- Ba2CoMoO6 in Fm-3m, at 5 GPa: SCAN net magnetic moment μ 0.30 Bohr magnetons per atom
- VSn2S6 in P-3m1, -2% uniaxial strain along [11-20]: PBE+D3(BJ) net magnetic moment μ 0.11 Bohr magnetons per atom
- In3V2As3 in R32: DFT-PBEsol net magnetic moment μ 0.53 Bohr magnetons per atom
- TiP in P-6m2: DFT-PBEsol net magnetic moment μ 0.36 Bohr magnetons per atom
- hexagonal Co3Cu3NiZn in P-6m2, under 8 GPa pressure: DFT (LDA) net magnetic moment μ 0.62 Bohr magnetons per atom
- monoclinic F10MgV2Zn in C2: DFT-r2SCAN net magnetic moment μ 0.29 Bohr magnetons per atom
- tetragonal Co2Mn3Ni in P4/mmm: PW91 net magnetic moment μ 2.14 Bohr magnetons per atom
- monoclinic CdMnSeTe in Cm, +1.5% uniaxial deformation along [100]: DFT-HSE06 net magnetic moment μ 0.00 Bohr magnetons per atom
- cubic MgMn4O8 in F-43m: DFT (LDA) net magnetic moment μ 0.79 Bohr magnetons per atom
- monoclinic CoMnO7V2 in C2: DFT-HSE06 net magnetic moment μ 0.73 Bohr magnetons per atom
- triple perovskite Ba3CoO9Ta2: DFT-PBEsol net magnetic moment μ 0.20 Bohr magnetons per atom; vs experimental value: saturation moment per atom = 0.1033 μB (hexagonal (trigonal) triple perovskite, powder, 2.1 K, magnetisation isotherm)
- orthorhombic AlCoPtTi in Pmmm, -2.4% biaxial strain in (001), no Poisson relaxation: DFT-PBE net magnetic moment μ 0.22 Bohr magnetons per atom
- beta-Fe2O5P, under uniaxial strain of +1.6% in the [001] direction, other dimensions fixed: DFT-PBEsol net magnetic moment μ 0.00 Bohr magnetons per atom
- LiFeNbO4 in Imma: DFT-PBE net magnetic moment μ 0.57 Bohr magnetons per atom
- cubic Fe2TaTi in Fm-3m: DFT-r2SCAN (remark: doubtful) net magnetic moment μ 0.27 Bohr magnetons per atom
- LaSbFe2O6 in R32: DFT-PBE net magnetic moment μ 0.64 Bohr magnetons per atom
- tetragonal CuFeSe2 in P-42m: DFT-PBE net magnetic moment μ 0.00 Bohr magnetons per atom
- Hf3VO8 in C2/m: WC net magnetic moment μ 0.08 Bohr magnetons per atom
- MnAl in Pm-3m: r2SCAN+rVV10 net magnetic moment μ 1.60 Bohr magnetons per atom
- rhombohedral Ca2IrLaO6 in R-3: DFT-PBE net magnetic moment μ 0.20 Bohr magnetons per atom
- Co2PtNi9 in P4/mmm: WC net magnetic moment μ 0.77 Bohr magnetons per atom
- monoclinic CoPt2Rh in C2/m, +1% uniaxial deformation along [001]: DFT-PBEsol net magnetic moment μ 0.75 Bohr magnetons per atom
- Pb2ZrRuO6 in R3m, at 8 GPa: DFT-PBEsol net magnetic moment μ 0.20 Bohr magnetons per atom
- VTaGe2 in R-3m: optB88-vdW net magnetic moment μ 0.19 Bohr magnetons per atom
- CoPt in Pm-3m: LAK net magnetic moment μ 1.26 Bohr magnetons per atom; vs experimental value: CoPt (tetragonal, P4/mmm): saturation moment per atom = 1.18 μB
- orthorhombic Na3O4Rb2V in Ibam: DFT-r2SCAN net magnetic moment μ 0.20 Bohr magnetons per atom
- CdFeO2 in P4/mmm: LAK net magnetic moment μ 1.01 Bohr magnetons per atom
- Pb2RuTaO6 in P4/mmm: SCAN net magnetic moment μ 0.10 Bohr magnetons per atom
- tetragonal AuF6NiV in P42nm: PBE+U net magnetic moment μ 0.44 Bohr magnetons per atom
- monoclinic F2Ni2O3Tl2 in C2/m: PBE+U net magnetic moment μ 0.00 Bohr magnetons per atom
- trigonal CaMn2Sb2 in P-3m1, under 6 GPa pressure: DFT-PBEsol net magnetic moment μ 0.00 Bohr magnetons per atom
- tetragonal CoNiPd in I4mm: revTPSS net magnetic moment μ 0.97 Bohr magnetons per atom